At the LDA level, monoclinic Mg2La2Ag2SiGe3 in #5 shows an average DOS within approximately ±0.4 eV of the Fermi level of 0.394 states/eV per atom and an energy of mixing ΔE_mix (reference states: MgLaAgSi2 and MgLaAgGe2, both in space group I-4m2) of 2.031 meV atom⁻¹. At the GGA-PBEsol level, hexagonal Ti3CuN2 in #194 shows an average DOS within approximately ±0.4 eV of the Fermi level of 0.629 states/eV per atom, a Hill shear modulus of 84.07 GPa, an isotropic Young's modulus in the Voigt–Reuss–Hill (VRH) scheme of 220.4 GPa, a C11 of 353.0 GPa, a C12 of 119.9 GPa and a C13 of 131.9 GPa. According to HSE, trigonal Sn5Ge4C3 in #156 has an average DOS within approximately ±0.4 eV of the Fermi level of 0.316 states/eV per atom. At the vdW-DF level, orthorhombic SrAuZn2Si in #42 shows an average DOS within approximately ±0.4 eV of the Fermi level of 0.335 states/eV per atom and an energy of mixing ΔE_mix (reference states: SrAuZn3 and SrAuSi3, both in space group I4mm) of -86.45 meV atom⁻¹. At the WC level, tetragonal BaMn2As2O in #123 shows an average DOS within approximately ±0.4 eV of the Fermi level of 0.537 states/eV per atom, a spin polarization near E_F of -28.76 % and a maximum local spin moment of 3.266 μB. At the MS2 level, rhombohedral Sn4Ge3Pb3 in #160 shows an average DOS within approximately ±0.4 eV of the Fermi level of 0.165 states/eV per atom. At the rev-vdW-DF2 level, tetragonal MgMnGe in #129 shows an average DOS within approximately ±0.4 eV of the Fermi level of 0.575 states/eV per atom, a spin polarization near E_F of -13.35 % and a maximum local spin moment of 2.086 μB. When it is measured, the ordered moment is 2.9 μB (powder, for Mn, 2 K, neutron diffraction). At the BEEF-vdW level, Sn3Pb3C4Ge2 in Cm shows an average DOS within approximately ±0.4 eV of the Fermi level of 0.186 states/eV per atom and an energy of mixing ΔE_mix (reference states: Pb3C2Ge and Sn3C2Ge, both in space group Imm2) of 4.349 meV atom⁻¹.